Calculated properties

When CdMg5O6 in P2/m is calculated with DFT-r2SCAN, the volume is 10 Å³ per atom. When TaW4 in R-3m is calculated with EAM (force field), the volume is 16 Å³ per atom. We ran DFT-r2SCAN on PdIn2 in P4/nmm and found that its volume is 21 Å³ per atom. We ran DFT-r2SCAN on NiMg3O4 in Pm-3m and found that its volume is 9 Å³ per atom. When PdRb2S2 in Immm (-0.5% strain applied along the [100] axis) is calculated with DFT-PBEsol, the volume is 26 Å³ per atom. In the lab, TiAu (Pm-3m) shows a volume of 17.23 Å³/atom (diffraction). We ran MS-PBEl on B19 TiAu in Pmma and found that its volume is 17 Å³ per atom. We ran DFT-r2SCAN on Sn8SSe3Te4 in R-3m and found that its volume is 29 Å³ per atom. We ran optPBE-vdW on Sc2Y in R-3m and found that its volume is 27 Å³ per atom. When Ge2STe2Se in Cm is calculated with r2SCAN+D3(BJ), the volume is 32 Å³ per atom. We ran mBEEF on Al2Ta in P4/nmm and found that its volume is 17 Å³ per atom. When Hf4CN3 in Cmmm is calculated with DFT (LDA), the volume is 11 Å³ per atom. We ran PBEsol+U on TiBa3S4O in R3m and found that its volume is 29 Å³ per atom. Experimentally, RhGa (Pm-3m) has a volume of 13.55 Å³/atom (diffraction). We ran r2SCAN+SOC on B2 RhGa in Pm-3m and found that its volume is 14 Å³ per atom. We ran DFT-r2SCAN on CoVGe in F-43m and found that its volume is 14 Å³ per atom. In the lab, RhSi (P21/c) shows a volume of 13.04 Å³/atom (diffraction). When FeSi-type RhSi is calculated with PET-OMAD-S (machine-learned potential), the volume is 13 Å³ per atom. When ReBa2AgO6 in Fm-3m is calculated with vdW-DF-cx, the volume is 15 Å³ per atom. We ran PET-OMAD-S (machine-learned potential) on PdZrSi in Pnma and found that its volume is 16 Å³ per atom. We ran optB86b-vdW on PtMn3 in Pm-3m and found that its volume is 12 Å³ per atom. Measurements on unstrained Ag (P63/mmc) find a volume of 18.04 Å³/atom (diffraction). When 4H hexagonal Ag (-1.2% strain applied along the [11-20] axis) is calculated with HISS, the volume is 18 Å³ per atom. When AlAu2Mg in P4/mmm is calculated with DFT-HSE06, the volume is 17 Å³ per atom. We ran rVV10 on La2S2BrI in Pmm2 (remark: doubtful: it relaxed to a cell whose proportions differ from the given one's by over 8%) and found that its volume is 34 Å³ per atom. Experiment gives Se (P21/c) at ambient pressure a volume of 29.25 Å³/atom (150 K, diffraction). We ran r2SCAN+D3(BJ) on Se in C2/m (pressurized to 4 GPa) and found that its volume is 24 Å³ per atom. In the lab, LiCsSO4 (Pnma) shows a volume of 16.25 Å³/atom (diffraction). We ran DFT-HSE06 on LiCsSO4 in F-43m and found that its volume is 17 Å³ per atom. We ran PET-OMAD-S (machine-learned potential) on TiWSiGe3 in Cm and found that its volume is 15 Å³ per atom. When Al3Mo4 in P6/mmm is calculated with DFT (LDA), the volume is 14 Å³ per atom. When Sc3CoNi2 in P4/mmm is calculated with BLYP, the volume is 16 Å³ per atom. When Ga7NAs6 in R3 is calculated with DFT-r2SCAN, the volume is 21 Å³ per atom. As measured, PbBaO3 (C2/m) has a volume of 15.47 Å³/atom (diffraction). When tetragonal PbBaO3 is calculated with DFT-HSE06, the volume is 16 Å³ per atom. In experiments on InN (P63mc) at ambient pressure, the volume is 15.39 Å³/atom (diffraction). When zinc-blende InN (pressurized to 7.5 GPa) is calculated with vdW-DF3-opt2, the volume is 15 Å³ per atom. We ran r2SCAN+SOC on Ru3Ta in P6_3/mmc and found that its volume is 15 Å³ per atom. In the lab, RuV (Pm-3m) shows a volume of 13.50 Å³/atom (diffraction). We ran PET-OMat-S (machine-learned potential) on CsCl-type RuV and found that its volume is 14 Å³ per atom. We ran DFT-r2SCAN on CdBeO2 in I-42d (pressurized to 4.5 GPa) and found that its volume is 10 Å³ per atom.